DFT results

We ran BLYP on V$_{2}$MoFe (space group No. 225) and found that its density of states within about 0.2 eV of the Fermi level is 0.737 states/eV per atom, its shear modulus (Hill average) is 89.89 GPa, its Young's modulus (Hill average) is 235.5 GPa, its elastic constant C11 is 387.3 GPa, its elastic constant C12 is 116.4 GPa and its elastic constant C44 is 67.92 GPa. When TbAgS$_{2}$ (space group No. 166) is calculated with DFT-r2SCAN, the formation energy is -1.5 eV per atom. When Al$_{8}$PAs$_{5}$Sb$_{2}$ (space group No. 160) (+1% biaxial strain in the (11-20) plane, other dimensions held) is calculated with DFT-PBEsol (remark: doubtful), the mean electron effective mass is 0.34 electron masses. We ran rev-vdW-DF2 on Bi2Sb2S3 (space group R-3m) and found that its lattice constant a is 4.143 Å, its lattice constant c is 38.67 Å, its density is 6.565 g/cm³ and its mean distance to the nearest neighbour is 2.839 Å. We ran SevenNet-0 (machine-learned potential) on Ba$_{2}$ZrS$_{2}$Te$_{2}$ (space group No. 139) (remark: without LO-TO splitting) and found that its highest zone-center phonon frequency is 244 cm⁻¹. When CoRh4Ni2Cu (space group P4mm) (on the lattice of CoPt4Ni2Cu) is calculated with DFT-PBEsol, the net magnetic moment is 0.3 μB per atom. When Mn$_{5}$Al (space group No. 65) is calculated with PET-OMat-S (machine-learned potential), the volume is 11 Å³ per atom. When zircon-type lutetium orthovanadate (-1.5% biaxial strain in the (001) plane) is calculated with DFT-PBEsol, the mean electron effective mass is 1.08 electron masses. When Co$_{4}$Al$_{3}$Si (space group No. 123) (at 5 GPa) is calculated with DFT-PBEsol, the density of states within about 0.2 eV of the Fermi level is 0.523 states/eV per atom, the spin polarisation near the Fermi level is 17.51 %, the largest spin moment on one atom is 0.423 μB, the magnetocrystalline anisotropy (positive for an easy axis) is 0.000 meV/atom, the magnetocrystalline anisotropy per volume (positive for an easy axis) is -0.001 MJ/m³ and the orbital moment of the most magnetic element is 0.006 μB. When CrRu$_{2}$MoN$_{4}$ (space group No. 156) is calculated with DFT-r2SCAN, the volume is 10 Å³ per atom. We ran DFT-r2SCAN on TlCuO2 (space group P63/mmc) (-1.5% biaxial strain in the (0001) plane) and found that its lattice constant a is 3.425 Å, its lattice constant c is 11.85 Å, its density is 8.278 g/cm³, its mean distance to the nearest neighbour is 1.934 Å, its shortest distance from O to its first shell of neighbours is 1.818 Å and its longest distance from O to its first shell of neighbours is 1.818 Å. We ran DFT-PBEsol on monoclinic niobium ditelluride (+0.75% uniaxial strain along [010]) and found that its density of states within about 0.2 eV of the Fermi level is 0.413 states/eV per atom, its energy relative to the unstrained cell is 0.367 meV/atom and its uniaxial stress, positive in tension is 0.711 GPa. We ran DFT (LDA) on KPb2F5 (space group I4/mmm) and found that its mean electron effective mass is 0.50 electron masses. When BaFeSeO6 (space group P312, #149) is calculated with DFT-r2SCAN, the shear modulus (Hill average) is 51.20 GPa, the Young's modulus (Hill average) is 133.7 GPa, the elastic constant C11 is 238.5 GPa, the elastic constant C12 is 101.8 GPa, the elastic constant C13 is 59.50 GPa and the elastic constant C33 is 153.2 GPa. When BScN$_{2}$ (space group No. 164) is calculated with DFT-HSE06, the mean electron effective mass is 0.94 electron masses. When L12 Fe$_{3}$Ga (space group No. 221) (+0.75% uniaxial strain along [111]) is calculated with LDA (VWN), the density of states within about 0.2 eV of the Fermi level is 0.634 states/eV per atom, the mean Fermi velocity is 2.557 10⁵ m/s, the spin polarisation near the Fermi level is 1.85 % and the largest spin moment on one atom is 2.274 μB. When unstrained Fe3Ga (Fm-3m) is measured, the ordered moment is 1.5 μB (for Fe, 298 K, site A). When CsK2MnSe4 (space group I-42m) (spins parallel) is calculated with DFT-PBEsol, the lattice constant a is 8.037 Å, the lattice constant c is 8.777 Å, the density is 3.409 g/cm³ and the mean distance to the nearest neighbour is 2.638 Å. When LaY$_{2}$Co$_{2}$B$_{2}$P$_{3}$ (space group No. 139) is calculated with PET-OMat-S (machine-learned potential), the volume is 17 Å³ per atom. When VO$_{2}$ (vanadium dioxide) (space group No. 225) is calculated with PET-OMat-S (machine-learned potential), the bulk modulus is 263 GPa. In the lab, VO2 (monoclinic M1, P21/c) shows a bulk modulus of 194 GPa (single crystal, 300 K, single-crystal XRD equation of state). When Pb$_{4}$SnSe$_{2}$Te$_{3}$ (space group No. 166) is calculated with DFT-PBEsol (remark: doubtful: the gap is so narrow that the bands may be inverted), the mean electron effective mass is 0.12 electron masses. When Zr$_{3}$TiPt$_{4}$Pd$_{8}$ (space group No. 139) is calculated with DFT-r2SCAN, the formation energy is -0.9 eV per atom. We ran DFT-PBEsol on RbErS$_{2}$ (space group No. 166) (+2% uniaxial strain along [1-100], other dimensions held) and found that its net magnetic moment is 0.8 μB per atom. When HgBe7S6Se2 (space group P3m1) is calculated with DFT-PBEsol, the formation energy is -0.9 eV per atom. When Rh6PdCu (space group C2/m) is calculated with DFT (LDA), the density of states within about 0.2 eV of the Fermi level is 1.385 states/eV per atom. When Ti2InN (space group P63/mmc) (+3% biaxial strain in the (0001) plane, other dimensions held) is calculated with DFT-PBEsol, the density of states within about 0.2 eV of the Fermi level is 0.577 states/eV per atom, the energy relative to the unstrained cell is 20.25 meV/atom and the mean in-plane stress, positive in tension is 7.668 GPa. When Li$_{2}$SiSe$_{3}$ (space group No. 9) is calculated with DFT-PBEsol (remark: doubtful), the mean electron effective mass is 0.37 electron masses. We ran DFT-r2SCAN on Ti$_{2}$IrPtCu$_{2}$Al$_{2}$ (space group No. 115) and found that its density of states within about 0.2 eV of the Fermi level is 0.598 states/eV per atom. When Ca$_{2}$Al$_{2}$S$_{2}$Se$_{3}$ (space group No. 164) is calculated with HSE06+D3(BJ), the calculated band gap is 2.2 eV. When CdBiAsO5 (space group P-1) is calculated with DFT-HSE06, the density is 6.625 g/cm³, the mean distance to the nearest neighbour is 1.860 Å, the lattice constant a is 5.537 Å, the lattice constant b is 7.030 Å, the lattice constant c is 7.109 Å and the mean distance from the Cd site to its 6 nearest neighbours is 2.336 Å. We ran HSE06+BSE on CaHF (calcium hydride fluoride) (space group No. 216) and found that its median energy of the optical transitions is 7.459 eV. We ran DFT-HSE06 on AgNa2VSe4 (space group I-42m) and found that its density is 4.273 g/cm³, its mean distance to the nearest neighbour is 2.506 Å, its lattice constant a is 7.894 Å, its lattice constant c is 6.494 Å and its mean distance from the Ag site to its 8 nearest neighbours is 3.149 Å. We ran LDA+SOC on pyrite palladium diselenide (-1% uniaxial strain along [010]) and found that its energy relative to the unstrained cell is 0.073 meV/atom and its uniaxial stress, positive in tension is -0.477 GPa.